Calculated properties

| compound | space group | system | theory | remark | top zone-centre optical mode [cm⁻¹] | measured |
|---|---|---|---|---|---|---|
| sinoite (Si2N2O) | - | -1% uniaxial strain along [100] | PET-OMat-S (machine-learned potential) | without LO-TO splitting | 1064 | - |
| TiSrO3 | Pm-3m | at 20 GPa | rigid-ion Morse (force field) | without LO-TO splitting | 800 | TiSrO3 (cubic perovskite, Pm-3m) at ambient pressure: highest zone-centre phonon 544 cm⁻¹ (single crystal, 300 K, infrared ellipsometry) |
| BiAgO2 | R-3m | +1.5% biaxial strain in the (0001) plane | DFT-PBE | without LO-TO splitting | 518 | - |
| NiNaTlF4 | I4mm | - | SevenNet-0 (machine-learned potential) | without LO-TO splitting | 406 | - |
| Ba2OTe | R-3m | - | SevenNet-0 (machine-learned potential) | without LO-TO splitting | 203 | - |
| B2NP | P-6m2 | - | rev-vdW-DF2 | without LO-TO splitting | 1337 | - |
| NbHfCN | P4/mmm | - | rev-vdW-DF2 | without LO-TO splitting | 577 | - |
| MgCa3O4 | P4/mmm | - | DFT-PBEsol | without LO-TO splitting | 591 | - |
| TaTiBa2O6 | P4/mmm | - | PET-OMat-S (machine-learned potential) | without LO-TO splitting | 555 | - |
| TiKPI | R3m | - | MACE-MPA-0 (machine-learned potential) | without LO-TO splitting | 285 | - |
| CuAu-I-type Ga2SbAs | - | +1.12% shear strain between [110] and [001] | DFT-PBE | without LO-TO splitting | 225 | - |
| GeSi5 | I-4m2 | -2.25% biaxial strain in the (001) plane | Tersoff (force field) | without LO-TO splitting | 543 | - |
| Al4P3As | Amm2 | - | DFT-r2SCAN | without LO-TO splitting | 431 | - |
| zinc blende SiGe | F-43m | - | DFT-PBEsol | without LO-TO splitting | 406 | Si0.5Ge0.5 (diamond-type random alloy, Fd-3m): highest zone-centre phonon 490 cm⁻¹ (film, 300 K, Raman scattering) |
| rock salt YbSe | - | - | PET-OMat-S (machine-learned potential) | without LO-TO splitting | 181 | - |
| In2SeS | R3m | - | PET-OMAD-S+D3(BJ) (machine-learned potential) | without LO-TO splitting | 269 | - |